Within PET-OMat-S (machine-learned potential), a neutral vacancy on the Si sublattice (site 2 of 5) in ordered TiSi0.875Ge0.125 in P2/m (32-atom cell, chemical potentials of the pure elements) is found to have a formation energy of 1.7 eV.
Within PBE, SnAlCuO4 in Imma (remark: doubtful) is found to have a density of electronic states g(E) within roughly 0.4 eV on either side of the Fermi level of 0.249 states/eV per atom and a near-EF spin polarization of -34.89 %.
Neutral Ta on the Nb site (next to 6 N) in Nb2TaCN2 in P3m1 (24-atom simulation cell) was studied in r²SCAN, where its density of electronic states g(E) within roughly 0.4 eV on either side of the Fermi level equals 0.378 states/eV per atom.
The (110) surface plane of silicon (H-terminated 7.7 Å slab) was studied in PBEsol, where its ionization potential equals 4.7 eV.
Within revPBE+D3(BJ), In2Al2Sb3As in Cmm2 (remark: doubtful: it includes the strain energy of another functional's geometry) is found to have an enthalpy of formation of 0.0 eV atom⁻¹.
Within PBEsol, a two-dimensional crystal of lead(II) chloride is found to have an ionization potential of 7.4 eV.
Within PBEsol, MoHfN2 in P-6m2 is found to have a C13 of 224.1 GPa, a C33 of 496.7 GPa, a C44 of 118.2 GPa, a ν_VRH of 0.313, a longitudinal sound velocity vl (polycrystalline) of 6.419 km s⁻¹ and a polycrystalline shear wave velocity of 3.351 km s⁻¹.
A two-dimensional crystal of ZnPTe3 in C2/m (1-layer) was studied in PBE+D3(BJ), where its cleavage energy equals 0.4 J/m^2.
In2SeS in P-3m1 was studied in HSEsol, where its calculated minimum vertical band gap equals 1.289 eV.
Within PBE, a neutral Mg vacancy in MgTe in Cmc21 (under +1.5% of biaxial strain in the (10-10) plane, 32-atom cell, Mg-rich) is found to have a formation energy of 4.0 eV.
A neutral vacancy on the B sublattice (6-fold site) in FeNbB in P31m (27-atom simulation cell) was studied in PBEsol (remark: doubtful), where its total spin magnetic moment of the cell equals 1.931 μ_B.
The (010) surface plane of ordered Ga0.5Al0.5N in Cm (4.8 Å slab) was studied in PBE, where its ionization potential equals 5.5 eV.
Within PBE, magnesium fluoride in Pa-3 (remark: doubtful: it includes the strain energy of another functional's geometry) is found to have an enthalpy of formation of -3.4 eV atom⁻¹. In the lab, MgF2 (P42/mnm) shows a formation enthalpy of -1124 kJ/mol (298 K, experimental value from the JANAF tables).
Within PBEsol+D3(BJ), the (110) surface of Al in Fm-3m (12.8 Å film) (remark: doubtful: it includes the strain energy of another functional's geometry) is found to have a γ_surf of 1.6 J/m^2. Measurements on Al (Fm-3m) find a mean surface energy of 1.1 J/m² (300 K, approximate).
Within MACE-MPA-0+D3(BJ) (machine-learned potential), the (100) surface plane of BaTeS2 in P-42_1m (10.8 Å slab) is found to have a γ_surf of 0.5 J/m^2.
The (110) surface plane of indium in Im-3m (10.5 Å slab) was studied in PW91, where its work function equals 3.7 eV. Experiment gives In (phase not stated) a work function of 4.12 eV (polycrystal or average over low-index faces).